As measured, NbPt2 (Immm) has a volume of 15.60 Å³/atom (diffraction).
Task: estimate the vdW-DF result for NbPt2 [I4/mmm].
Answer: atomic volume 17 Å³ per atom

Q: What does DFT-LDA give for ruthenium tetraoxide (RuO<sub>4</sub>) [C2/c, No. 15] (at 1.5 GPa)?
A: The atomic volume is 13 Å³ per atom.

As measured, RbScS2 (R-3m) has a volume of 23.98 Å³/atom (293 K, diffraction).
Task: estimate the PET-OMAD-S (machine-learned potential) result for RbScS2 [R-3m].
Answer: atomic volume 23 Å³ per atom

Q: What does r2SCAN meta-GGA give for La<sub>2</sub>Y<sub>2</sub>O<sub>4</sub>TeSe [Amm2, No. 38] (-1% biaxial strain in the (001) plane)?
A: The atomic volume is 20 Å³ per atom.

Q: What does HSE06 hybrid DFT give for barium magnesium selenide (BaMgSe<sub>2</sub>) [Pmmn, No. 59]?
A: The atomic volume is 29 Å³ per atom.

Experiment gives unstrained SrCO3 (Pnma) a volume of 12.84 Å³/atom (diffraction).
Task: estimate the SevenNet-0 (machine-learned potential) result for strontium carbonate (SrCO<sub>3</sub>) [R3m, No. 160] (-0.75% uniaxial strain along [0001]).
Answer: atomic volume 13 Å³ per atom

Measurements on NbSe2 (P-6m2) at ambient pressure find a volume of 21.56 Å³/atom (diffraction).
Q: What does rVV10 give for 1T-niobium(IV) selenide (at 2 GPa)?
A: The atomic volume is 22 Å³ per atom.

Task: estimate the HSE06 hybrid DFT result for In<sub>2</sub>Ga<sub>3</sub>BSb<sub>6</sub> [Pmm2, No. 25].
Answer: atomic volume 29 Å³ per atom

Task: estimate the r2SCAN meta-GGA result for barium dicarbide (BaC<sub>2</sub>) [C2/c, No. 15].
Answer: atomic volume 23 Å³ per atom

Q: What does DFT (PBEsol) give for lithium magnesium cadmium phosphide (Li<sub>2</sub>MgCdP<sub>2</sub>) [P-4m2, No. 115]?
A: The atomic volume is 18 Å³ per atom.

Q: What does HISS+SOC give for Sr2CuAl [R3m]?
A: The atomic volume is 35 Å³ per atom.

Q: What does DFT-LDA give for Ti<sub>2</sub>SiC [P4/mmm, No. 123] (+1% uniaxial strain along [100])?
A: The atomic volume is 13 Å³ per atom.

Task: estimate the optB88-vdW result for NaGeSb [P63mc] (+2% biaxial strain in the (0001) plane).
Answer: atomic volume 29 Å³ per atom

Task: estimate the DFT-LDA result for chromium ditelluride (CrTe<sub>2</sub>) [P6<sub>3</sub>/mmc, No. 194] (remark: not the ground state; doubtful).
Answer: atomic volume 23 Å³ per atom

Task: estimate the PET-OMat-S (machine-learned potential) result for intermetallic NiIn<sub>2</sub>SnBi [P3m1, No. 156].
Answer: atomic volume 26 Å³ per atom

Task: estimate the DFT-LDA result for AgNCO [Cmcm, No. 63] (+1% biaxial strain in the (100) plane) (remark: doubtful: it relaxed to a cell whose proportions differ from the given one's by over 8%).
Answer: atomic volume 13 Å³ per atom